Simulation summary

| Crystal | Space group | Case | Method | Remark | Result | measured |
|---|---|---|---|---|---|---|
| SnTiBa<sub>2</sub>O<sub>6</sub> | #123 | - | DFT-PBEsol | - | V/N 13.3 Å3/atom | - |
| Fe2CoCu | P4/mmm | - | BLYP | - | magnetic moment 1.64 Bohr magnetons per atom | - |
| tetragonal SrC<sub>2</sub> | #139 | - | MACE-MPA-0 (machine-learned potential) | - | V/N 18.9 Å3/atom | volume 19.09 Å³/atom (diffraction) |
| C40 NbSi2 | P6422 | - | revPBE | - | DOS within ~0.2 eV of E<sub>F</sub> 0.388 states/eV per atom | - |
| Ta<sub>2</sub>O<sub>5</sub> | #59 | at a pressure of 10 GPa | DFT-PBEsol | - | computed E<sub>g</sub> (direct) 2.702 eV | Ta2O5 (Amm2) at ambient pressure: band gap 4.0 eV (powder, diffuse reflectance) |
| NiCo<sub>2</sub>Ru | #187 | - | DFT-r2SCAN | - | DOS within ~0.2 eV of E<sub>F</sub> 0.964 states/eV per atom; mean carrier speed at the Fermi energy 3.025 10⁵ m/s; spin polarization near the Fermi level -16.66 %; largest atomic spin magnetic moment 1.751 μB | - |
| B20 MnSi | - | ε<sub>biax</sub> = -0.5% in the (001) plane | DFT-PBE | - | DOS within ~0.2 eV of E<sub>F</sub> 0.625 states/eV per atom; spin polarization near the Fermi level -45.39 %; largest atomic spin magnetic moment 0.997 μB | unstrained MnSi (cubic B20, P213): ordered moment 0.4 μB (for Mn, 0 K) |
| ordered Ge<sub>0.5</sub>Si<sub>0.5</sub>P | #156 | at a pressure of 2 GPa | rVV10 | - | unit cell dimension a 3.586 Å; c 8.054 Å; density ρ 3.012 g/cm^3; mean nearest-neighbour distance 2.307 Å; minimum first-shell coordination distance d<sub>min</sub> of P 2.264 Å; distance from P to its farthest first-shell neighbor 2.404 Å | - |
| Fe<sub>2</sub>BaP<sub>2</sub>Br<sub>2</sub> | #12 | - | MACE-MPA-0 (machine-learned potential) | - | V/N 23.3 Å3/atom | - |
| ordered Hf<sub>0.75</sub>Ti<sub>0.25</sub>O<sub>2</sub> | #115 | at a pressure of 4 GPa | PBE0 | - | computed bandgap 4.52 eV | - |
| PtPdAsI | - | free-standing 2D crystal, +2% in-plane biaxial strain | DFT-PBE | - | computed bandgap 0.00 eV | - |
| ZrAg<sub>2</sub>SrSe<sub>4</sub> | #35 | - | DFT-PBE | - | density ρ 5.691 g/cm^3; mean nearest-neighbour distance 2.689 Å; unit cell dimension a 9.168 Å; lattice constant b 9.808 Å; c 4.611 Å; mean radius of the first coordination shell around the selenium site 2.747 Å | - |
| Heusler InAu<sub>2</sub>Tb | - | - | SevenNet-l3i5 (machine-learned potential) | - | V/N 21.6 Å3/atom | volume 20.65 Å³/atom (diffraction) |
| Co<sub>4</sub>HfSc | #216 | - | DFT-PBEsol | - | E<sub>form</sub> -0.39 eV per atom | - |
| ZrGeTe | P4/nmm | +2.4% uniaxial strain along [001] | PBE+D3(BJ) | - | strain energy 2.313 meV/atom; stress along the uniaxial loading direction (positive for tension) 1.770 GPa | - |
| FeTiLa<sub>2</sub>O<sub>6</sub> | #148 | ε<sub>biax</sub> = -2% in the (0001) plane | DFT-PBEsol | - | DOS within ~0.2 eV of E<sub>F</sub> 0.339 states/eV per atom; spin polarization near the Fermi level -100 %; largest atomic spin magnetic moment 3.540 μB; strain energy 8.986 meV/atom; half-trace of the in-plane stress tensor (compression negative) -5.941 GPa | - |
| ordered Hf<sub>0.5</sub>Ti<sub>0.5</sub> | #5 | - | MACE-MPA-0 (machine-learned potential) | - | V/N 19.7 Å3/atom | - |
| Ge3Si5C4 | Pm | at 15 GPa | DFT-PBE | - | distance from Si to its farthest first-shell neighbor 2.529 Å; relative change in volume ΔV/V<sub>0</sub> -10.41 % | - |
| CdI2-type MgBr<sub>2</sub> | - | - | PBE+D4 | - | elastic constant C<sub>33</sub> 21.13 GPa; elastic constant C<sub>44</sub> 4.77 GPa; VRH Poisson's ratio 0.261 | - |
| Ga6AsN5 | P31m | -0.8% biaxial strain in the (0001) plane | DFT-PBE | - | average electron effective mass 0.11 mₑ | - |
| FeLiP<sub>2</sub>O<sub>7</sub> | #4 | -3% uniaxial strain parallel to [001] | DFT-PBE | not the ground state; doubtful | average electron effective mass 7.47 mₑ | - |
| ordered Si<sub>0.5</sub>Sn<sub>0.5</sub> | #44 | - | DFT-PBEsol | - | distance from Si to its farthest first-shell neighbor 2.601 Å | - |
| zinc-blende GaN | F-43m | - | r2SCAN+D4 | - | mean clamped-ion dielectric constant 5.456; zero-frequency electronic refractive index (directional average) 2.336; double refraction (n<sub>e</sub> − n<sub>o</sub>) 0.000 | electronic permittivity 5.35 (zinc blende, single crystal, 300 K), refractive index 2.5 (zincblende, at 413 nm) |
| Sc4In3YN8 | Pm | +1.6% biaxial strain in the (001) plane | DFT-r2SCAN | - | distance from In to its farthest first-shell neighbor 2.401 Å; lattice strain perpendicular to the (001) planes -0.804 % | - |